formula; symmetry; system; experiment; theory; remark; result
nickel monosilicide; Pmmn, orthorhombic; -; -; AM05; -; "density of states within about 0.2 eV of the Fermi energy 0.275 states/eV per atom; mean Fermi velocity ⟨vF⟩ 5.922 10⁵ m/s"
ordered In0.5Ga0.25Al0.25As; I-42m, tetragonal; -; -; DFT (LDA); -; calculated Eg (direct) 0.325 eV
HfSn2SiS2Se6; Cm, monoclinic; -; -; r²SCAN+D3(BJ); -; "mean bond length at the Hf site for 6-fold coordination 2.672 Å; mean bond length at the Si site for 6-fold coordination 2.616 Å"
Zn2PbRbCsS4; Cm, monoclinic; -; -; DFT (LDA); doubtful: it includes the strain energy of another functional's geometry; ΔH_mix relative to Cs2PbZn2S4 (C2/m) and Rb2PbZn2S4 (C2/m) 2.564 meV/atom
AlBiO3; Amm2, orthorhombic; -; -; DFT-HSE06; -; volume per atom 11.2 Å³ per atom
ZB indium phosphide; -; shear strain of +1.8% between the [001] and [110] directions; -; r²SCAN+D3(BJ); -; "E_strained − E_unstrained 1.201 meV/atom; τ 0.841 GPa"
Cu2CoSrO4; P4/mmm, tetragonal; -; -; SevenNet-l3i5 (machine-learned potential); -; "elastic stiffness coefficient c44 18.48 GPa; maximum phonon frequency at Γ (simulation cell) 499.4 cm^-1; Poisson's ratio νH in the Hill approximation 0.302; vL (polycrystal) 5.179 km/s; isotropic aggregate VS 2.758 km/s; Debye characteristic temperature from elastic data 383.8 K"
ZnInY4; P4/mmm, tetragonal; lattice fixed to that of Y4AuZn; -; DFT-PBEsol; -; lowest zone-center optical phonon frequency (negative if imaginary) 70.22 cm^-1
PdCd3; I4/mmm, tetragonal; -; -; DFT-r2SCAN; -; bulk resistivity at room temperature 7.2 μΩ-cm
ZnLa2; P4/mmm; -; -; DFT-r2SCAN; -; formation enthalpy -0.22 eV/atom
ringwoodite (magnesium orthosilicate); -; under uniaxial strain of -1.5% in the [111] direction; unstrained Mg2SiO4 (forsterite): refractive index 1.67 (at 589 nm, single value for birefringent crystal); HSE06+BSE; -; "binding energy of the first direct exciton 0.626 eV; 589 nm refractive index with excitonic contributions included 1.741"
InTl2Sc6S3; C2/m, monoclinic; -; -; DFT-PBEsol; -; "density of states within about 0.4 eV of the Fermi energy 0.504 states/eV per atom; G_VRH 44.89 GPa; VRH-averaged elastic modulus E 114.0 GPa; Poisson's ratio νH in the Hill approximation 0.270; vL (polycrystal) 4.847 km/s; isotropic aggregate VS 2.722 km/s"
Zn4SnSe5; I4/mmm; -; -; DFT-PBEsol; without LO-TO splitting; highest phonon wavenumber at q = 0 (without LO–TO splitting) 188 cm^-1
Cd2SnO4; Pbam; -; -; DFT-r2SCAN; -; maximum phonon frequency at Γ (simulation cell) 611.3 cm^-1
SnNaKF6; P312, trigonal; -; SnNaKF6 (Pna21): volume 15.98 Å³/atom (diffraction); r²SCAN+SOC; -; volume per atom 17.3 Å³ per atom
K6F4BrCl; C2/m, monoclinic; -; -; r²SCAN+D3(BJ); -; volume per atom 24.0 Å³ per atom